First-principles data

| formula | space group | case | functional | result | experimental value |
|---|---|---|---|---|---|
| chalcopyrite magnesium silicon diphosphide | I-42d, No. 122 | - | PBEsol | modulus of rigidity (Hill average) 32.04 GPa; E_VRH 84.24 GPa; elastic tensor component C11 123.8 GPa; elastic tensor component C12 54.76 GPa; elastic tensor component C13 65.46 GPa | - |
| hafnium(IV) selenide | Pa-3, No. 205 | - | PBE+D3(BJ) | modulus of rigidity (Hill average) 32.43 GPa; energy relative to the 1T phase 292.3 meV per atom; Poisson's ratio (Voigt–Reuss–Hill average) 0.343; polycrystalline longitudinal sound velocity 4.114 km s⁻¹; vt (polycrystal) 2.013 km s⁻¹; Debye temperature derived from elastic moduli 235.8 K | - |
| AlGa5P4As2 | Cm, No. 8 | - | MACE-MPA-0 (machine-learned potential) | modulus of rigidity (Hill average) 42.11 GPa; E_VRH 107.6 GPa; Poisson's ratio (Voigt–Reuss–Hill average) 0.278; theoretical Vickers hardness (Hv, empirical model) 6.358 GPa; polycrystalline longitudinal sound velocity 5.749 km s⁻¹; vt (polycrystal) 3.189 km s⁻¹ | - |
| Hg4S3Se | C2/m | - | SevenNet-l3i5 (machine-learned potential) | modulus of rigidity (Hill average) 14.77 GPa; E_VRH 41.19 GPa; Poisson's ratio (Voigt–Reuss–Hill average) 0.395; polycrystalline longitudinal sound velocity 3.063 km s⁻¹; vt (polycrystal) 1.278 km s⁻¹; Debye temperature derived from elastic moduli 152.6 K | - |
| HfZr2N3 | I4/mmm | - | PET-OMat-S (machine-learned potential) | modulus of rigidity (Hill average) 130.3 GPa; E_VRH 331.1 GPa; elastic tensor component C11 413.9 GPa; elastic tensor component C12 202.0 GPa; elastic tensor component C13 117.5 GPa; elastic tensor component C33 461.2 GPa | - |
| SnGe13 | Cm, No. 8 | - | SevenNet-l3i5 (machine-learned potential) | modulus of rigidity (Hill average) 24.09 GPa; E_VRH 63.38 GPa | - |
| Cr2GaAs | P21 | - | PET-OMat-S (machine-learned potential) | modulus of rigidity (Hill average) 73.60 GPa; E_VRH 177.4 GPa; Poisson's ratio (Voigt–Reuss–Hill average) 0.205; polycrystalline longitudinal sound velocity 5.258 km s⁻¹; vt (polycrystal) 3.203 km s⁻¹; Debye temperature derived from elastic moduli 433.1 K | - |
| mercury(II) telluride | F-43m, No. 216 | - | r²SCAN | modulus of rigidity (Hill average) 13.78 GPa; E_VRH 37.09 GPa; elastic tensor component C11 50.22 GPa; elastic tensor component C12 34.84 GPa; elastic tensor component C44 20.37 GPa; Poisson's ratio (Voigt–Reuss–Hill average) 0.345 | shear modulus 14.6 GPa (290 K, Hill average from single-crystal stiffnesses), Young's modulus 39.4 GPa (290 K, Hill average from single-crystal stiffnesses), C11 54.8 GPa (zincblende, 290 K), C12 36.6 GPa (zinc blende, 300 K), C44 20.4 GPa (single crystal, 290 K), Poisson's ratio 0.344 (isotropic average of measured elastic constants) |
| open-framework elemental silicon (Si24) | - | - | PBE | modulus of rigidity (Hill average) 47.24 GPa; E_VRH 117.7 GPa; ΔE (vs. C2/m phase) 21.08 meV per atom; Poisson's ratio (Voigt–Reuss–Hill average) 0.246; theoretical Vickers hardness (Hv, empirical model) 7.134 GPa | Si (Fd-3m): Young's modulus 161 GPa (polycrystal), Poisson's ratio 0.28 (298 K), Vickers hardness 12 GPa; Si (diamond, Fd-3m): shear modulus 67 GPa (298 K, in the (111) plane) |
| BaCaBi | I4/mmm | - | SevenNet-0 (machine-learned potential) | modulus of rigidity (Hill average) 7.97 GPa; E_VRH 20.83 GPa; elastic tensor component C11 22.10 GPa; elastic tensor component C12 9.99 GPa; elastic tensor component C13 14.71 GPa; elastic tensor component C33 55.24 GPa | - |
| Cd2Mg5O7 | C2/m, No. 12 | - | SevenNet-0 (machine-learned potential) | modulus of rigidity (Hill average) 65.74 GPa; E_VRH 171.0 GPa; Poisson's ratio (Voigt–Reuss–Hill average) 0.301; polycrystalline longitudinal sound velocity 6.801 km s⁻¹; vt (polycrystal) 3.631 km s⁻¹; Debye temperature derived from elastic moduli 544.6 K | - |
| ordered Sn0.5Ge0.5S0.25Se0.75 | R-3m, No. 166 | - | PET-MAD-S 1.6 (machine-learned potential) | modulus of rigidity (Hill average) 31.03 GPa; E_VRH 78.49 GPa; elastic tensor component C11 93.15 GPa; elastic tensor component C12 28.88 GPa; elastic tensor component C13 43.11 GPa; elastic tensor component C33 83.87 GPa | - |
| InAuSe2 | P3m1, No. 156 | - | MACE-MPA-0 (machine-learned potential) | modulus of rigidity (Hill average) 4.35 GPa; E_VRH 12.41 GPa; elastic tensor component C11 65.41 GPa; elastic tensor component C12 51.42 GPa; elastic tensor component C13 11.56 GPa; elastic tensor component C33 27.59 GPa | - |
| Pd5Ca | P6/mmm, No. 191 | - | CHGNet 0.3.0 (machine-learned potential) | modulus of rigidity (Hill average) 29.45 GPa; E_VRH 80.74 GPa; elastic tensor component C11 138.4 GPa; elastic tensor component C12 80.35 GPa; elastic tensor component C13 84.08 GPa; elastic tensor component C33 170.5 GPa | - |
| ordered BeS0.8Se0.2 | I-4m2, No. 119 | - | PET-OMAD-S (machine-learned potential) | modulus of rigidity (Hill average) 59.78 GPa; E_VRH 146.5 GPa; elastic tensor component C11 179.8 GPa; elastic tensor component C12 26.71 GPa; elastic tensor component C13 60.45 GPa; elastic tensor component C33 145.0 GPa | - |
| ZrSnBa2O6 | P4/mmm, No. 123 | - | PBE | modulus of rigidity (Hill average) 90.94 GPa; E_VRH 223.0 GPa; elastic tensor component C11 258.0 GPa; elastic tensor component C12 73.40 GPa; elastic tensor component C13 74.04 GPa | - |
| Pt2AgCu5 | Cmmm | - | SevenNet-l3i5 (machine-learned potential) | modulus of rigidity (Hill average) 56.19 GPa; E_VRH 151.2 GPa | - |
| InYAg2Se4 | I-4, No. 82 | - | LDA | modulus of rigidity (Hill average) 7.17 GPa; E_VRH 20.66 GPa; elastic tensor component C11 61.87 GPa; elastic tensor component C12 53.66 GPa; elastic tensor component C13 55.98 GPa | - |
| ordered AlTe0.25Se0.25S0.5 | P3m1, No. 156 | - | MACE-MPA-0+D3(BJ) (machine-learned potential) | modulus of rigidity (Hill average) 14.76 GPa; E_VRH 37.87 GPa; elastic tensor component C11 59.92 GPa; elastic tensor component C12 21.69 GPa; elastic tensor component C13 17.62 GPa; elastic tensor component C33 36.42 GPa | - |
| lead monosulfide | Fm-3m, No. 225 | constrained to the PbSe lattice | PBE | modulus of rigidity (Hill average) 24.11 GPa; E_VRH 58.03 GPa; elastic tensor component C11 73.43 GPa; elastic tensor component C12 12.25 GPa; elastic tensor component C44 20.54 GPa | unstrained PbS (cubic, Fm-3m): C12 29.8 GPa, C44 24.8 GPa; unstrained PbS (galena, Fm-3m): shear modulus 31.9 GPa (298 K, Voigt-Reuss-Hill average), Young's modulus 71.5 GPa, C11 127 GPa (single crystal, 298 K) |
| ordered GeS0.5Se0.5 | P4/mmm, No. 123 | - | PBE | modulus of rigidity (Hill average) 46.07 GPa; E_VRH 110.4 GPa; elastic tensor component C11 119.4 GPa; elastic tensor component C12 54.38 GPa; elastic tensor component C13 9.23 GPa; elastic tensor component C33 163.2 GPa | - |
| ordered In0.25Ga0.25Al0.5N | P-42m, No. 111 | - | PET-OMat-S (machine-learned potential) | modulus of rigidity (Hill average) 96.97 GPa; E_VRH 243.1 GPa; elastic tensor component C11 250.4 GPa; elastic tensor component C12 120.6 GPa; elastic tensor component C13 125.5 GPa; elastic tensor component C33 237.2 GPa | - |
| tungstenite (tungsten(IV) sulfide) | P6_3/mmc, No. 194 | - | LDA | modulus of rigidity (Hill average) 55.76 GPa; E_VRH 134.1 GPa; Poisson's ratio (Voigt–Reuss–Hill average) 0.203 | WS2 (P63/mmc): Young's modulus 302.4 GPa (monolayer) |
| Mo3TaC4 | Pm-3m, No. 221 | - | AM05 | modulus of rigidity (Hill average) 195.6 GPa; E_VRH 496.7 GPa; elastic tensor component C12 162.1 GPa; elastic tensor component C44 147.2 GPa | - |